HSE06 hybrid DFT run on Pb6S5Te (space group C2/m) finished: calculated electronic band gap = 0.9 eV
HISS run on Ti2Ni2GeSi (space group Pmc21), (010) surface, 14.0 Å film finished: calculated electronic band gap = 0.0 eV
PBEsol+D3(BJ) run on Ca2AgAu3Ge2S4Se4 (space group P2, #3) finished: calculated electronic band gap = 1.2 eV
WC run on ordered In0.2Al0.8Sb (space group I-4m2, #119), (100) slab, 4.4 Å thick film finished: calculated electronic band gap = 1.3 eV
HSE06 hybrid DFT run on IrAlO4 (space group Cmmm, #65), (100) slab, 12.4 Å thick film finished: calculated electronic band gap = 0.0 eV
GGA-PBEsol run on Ba4Mg4AlGa3 (space group I4mm) finished: calculated electronic band gap = 0.0 eV
BEEF-vdW run on Fr2RbNbTe4 (space group I-42m, #121), (100) slab, 13.8 Å thick film (remark: doubtful: the cells may differ in a second way, such as a distortion that only some of them made, so their differences needn't come from the stated change) finished: calculated electronic band gap = 1.1 eV
HSE06 hybrid DFT run on VO (space group P4/nmm, #129) finished: calculated electronic band gap = 0.0 eV
GGA-PBEsol run on NbPd, slab cut parallel to the (101) plane, ~9 Å thick ({111} of the parent cubic lattice) finished: calculated electronic band gap = 0.0 eV
HSEsol run on LiLuTe2 (space group P-3m1, #164) finished: calculated electronic band gap = 1.6 eV
WC run on Ba2NiZn (space group R3m), (11-20) surface, 6.5 Å film finished: calculated electronic band gap = 0.0 eV
HSE06 hybrid DFT run on MgGa3 (space group Pm-3m, #221) finished: calculated electronic band gap = 0.0 eV
GGA-PBEsol run on MgNi (space group P6_3/mmc, #194) finished: calculated electronic band gap = 0.0 eV
HISS+SOC run on PtCu2Al2 (space group P3m1, #156) finished: calculated electronic band gap = 0.0 eV
TM run on Ba2CuO3 (space group C2/m, #12) (remark: doubtful: a missing or small moment may come from starting with too little spin, or none) finished: calculated electronic band gap = 0.0 eV
v2-sregTM run on Nb3Au (space group P4/mmm), (110) surface, 4.8 Å film finished: calculated electronic band gap = 0.0 eV [lab value: bulk Nb3Au (A15, Pm-3n): band gap 0 eV (a metal, no gap)]
HSE12s run on La3SnSb2 (space group Immm, #71) finished: calculated electronic band gap = 0.0 eV
r²SCAN+SOC run on Zr5S2 (space group C2/c, #15), (001) slab, 15.9 Å thick film finished: calculated electronic band gap = 0.0 eV
HSE06 hybrid DFT run on Nb2Ni3Si (space group P6_3/mmc, #194), (10-10) slab, 12.5 Å thick film finished: calculated electronic band gap = 0.0 eV
HSE06 hybrid DFT run on PbI2 (space group P3m1, #156), nanosheet, 4L finished: calculated electronic band gap = 3.0 eV [lab value: PbI2 (R-3m): band gap 2.8 eV (film, 2 layers, scanning tunnelling spectroscopy)]
DFT-LDA run on AuInBi (space group P6_3mc, #186), (10-10) slab, 7.8 Å thick film finished: calculated electronic band gap = 0.0 eV
HISS+SOC run on Pb2HgS3 (space group C2/m, #12), (010) slab, 14.8 Å thick film finished: calculated electronic band gap = 1.5 eV
HSE06 hybrid DFT run on Ba2YInAg2S2Se4 (space group C2/m, #12) finished: calculated electronic band gap = 1.4 eV
HSE06 hybrid DFT run on RbK2Bi (space group P-6m2), (11-20) surface, 9.3 Å film (remark: doubtful: the gap is so narrow that the bands may be crossed or inverted) finished: calculated electronic band gap = 0.1 eV
GGA-PBEsol run on Ir4NiPd4 (space group Imm2, #44) finished: calculated electronic band gap = 0.0 eV
DFT-LDA run on CaNb2O6 (space group C2/m, #12) (remark: doubtful: the cells may differ in a second way, such as a distortion that only some of them made, so their differences needn't come from the stated change) finished: calculated electronic band gap = 3.7 eV
GGA-PBEsol run on Sr2Ca2MgCdP4 (space group Cm) finished: calculated electronic band gap = 1.0 eV
DFT-LDA run on ordered Ga0.6Al0.4P (space group Imm2, #44) finished: calculated electronic band gap = 1.5 eV
optPBE-vdW run on NiAgCu2Al6 (space group Cm), (010) surface, 4.1 Å film finished: calculated electronic band gap = 0.0 eV
HSE06 hybrid DFT run on CaY2Au3 (space group P4/mmm, #123), (110) slab, 10.1 Å thick film finished: calculated electronic band gap = 0.0 eV
r2SCAN meta-GGA run on Y2NbVSe8 (space group I-4) finished: calculated electronic band gap = 0.5 eV
HSE06 hybrid DFT run on MgLaPd2Al (space group P4/nmm, #129), (100) slab, 12.8 Å thick film finished: calculated electronic band gap = 0.0 eV